Calculated properties

Fe_Cu in RhCu₂Al₄ in Cmmm (1 out of 8) was studied in HSE12s (remark: doubtful), where its net spin magnetization integrated over the cell equals 2.288 Bohr magnetons and its maximum local spin moment equals 2.635 Bohr magnetons. Within PBEsol, BaPtAuAs2 in P4/nmm is found to have a density of states within about 0.4 eV of the Fermi energy of 0.310 states/eV per atom. Within HISS, the SnO₂(001) surface in Pnma (11.3-Å-thick slab) is found to have a calculated E_g^dir of 4.206 eV. In experiments on bulk SnO2 (P42/mnm), the band gap is 3.6 eV (0 K). Within HSE06, the BaMg₂Ag₄Zn(11-20) surface in R-3m (11.5-Å-thick slab) is found to have a work function φ of 3.34 eV. the HfPdNiAl(10-10) surface in P-3m1 (10.8-Å-thick slab) was studied in r2SCAN+rVV10, where its surface energy equals 2.69 J/m^2. Within PBEsol, Cl_P (next to 3 Ta and 3 W) in TaW₂MoP₄ in P-6m2 (1 out of 16) is found to have an energy of substitution of 3.04 eV. Within PBEsol, the ordered Sn₀.₈Ge₀.₂Te(100) surface in I4 (14.7-Å-thick slab) is found to have an EA of 3.89 eV. Hf₆AgSb₂ in P-62m was studied in PBEsol, where its elastic stiffness c33 equals 165.2 GPa, its elastic stiffness c44 equals 79.19 GPa, its Poisson's ratio from the Hill-averaged bulk and shear moduli equals 0.296, its longitudinal sound velocity v_l (polycrystalline) equals 4.127 km/s, its polycrystalline shear wave velocity equals 2.221 km/s and its Debye temperature (elastic) equals 267.9 K. CaRhSn2 in Cmcm was studied in r²SCAN, where its density of states within about 0.2 eV of the Fermi energy equals 0.381 states/eV per atom. Within r²SCAN, the Mn₃Fe₃Co(11-20) surface in R3m (4.9-Å-thick slab) (remark: not the ground state) is found to have a surface energy of 1.97 J/m^2. A (11-20)-cut slab of CaNbB₄ (≈8-Å-thick layer) was studied in HISS, where its work function φ equals 3.65 eV. Sr2NiO4 in I4/mmm was studied in HSE06, where its maximum local spin moment equals 0.034 Bohr magnetons. the SrLaAgIn(110) surface in F-43m (11.0-Å-thick slab) was studied in HSEsol+SOC (remark: doubtful: it includes the strain energy of another functional's geometry), where its surface energy equals 0.69 J/m^2. Mgᵢ× in RbMgIrCl₆ in P312 (27-atom cell, chemical potentials of the pure elements) was studied in r²SCAN, where its E_form equals -0.77 eV. the Ba₂Sr₂P₂O(100) surface in I4/mmm (9.6-Å-thick slab) was studied in r²SCAN, where its surface energy equals 0.71 J/m^2. Within PBEsol, Co₃Cu₃S₈ in R-3m is found to have a density of states within about 0.4 eV of the Fermi energy of 0.578 states/eV per atom. SrTe in P6₃/mmc was studied in HSE06, where its calculated E_g equals 2.63 eV. In the lab, SrTe (Fm-3m) shows a smallest direct gap of 3.6 eV (optical spectroscopy). Zr₂ZnIn in P4/mmm was studied in r2SCAN+D3(BJ), where its cell volume per atom equals 19.7 Å3/atom. The (110) surface of Cs2KNiF6 in Fm-3m (9.4 Å film) was studied in PBEsol (remark: doubtful: the cell isn't fully relaxed), where its ionization potential (IP) equals 4.99 eV. NbV₂Mo in P4/mmm was studied in PET-OMAD-S (machine-learned potential), where its formation energy equals -0.05 eV per atom. La₆Pd₃PtGe₄ in C2 was studied in PET-MAD-S 1.6 (machine-learned potential), where its shear modulus (VRH average) equals 23.32 GPa, its VRH-averaged elastic modulus E equals 61.84 GPa, its ω_max(Γ) of the simulation cell equals 203.9 cm-1, its mixing enthalpy with respect to Immm La₃Pd₂Ge₂ and Immm La₃Pt₂Ge₂ equals 0.288 meV per atom, its Poisson's ratio from the Hill-averaged bulk and shear moduli equals 0.326 and its longitudinal sound velocity v_l (polycrystalline) equals 3.433 km/s. Within vdW-DF3-opt2, SrCa2Al in P4/mmm (remark: doubtful: it includes the strain energy of another functional's geometry) is found to have a formation energy of -0.10 eV per atom. The (010) surface of Rh2B in Pnma (3.8 Å film) was studied in r2SCAN+D3(BJ), where its work function φ equals 4.73 eV. Within HSE06, the PbFCl-type GdOCl(100) surface (3.9-Å-thick slab) is found to have a magnetization M of 2.33 Bohr magnetons per atom.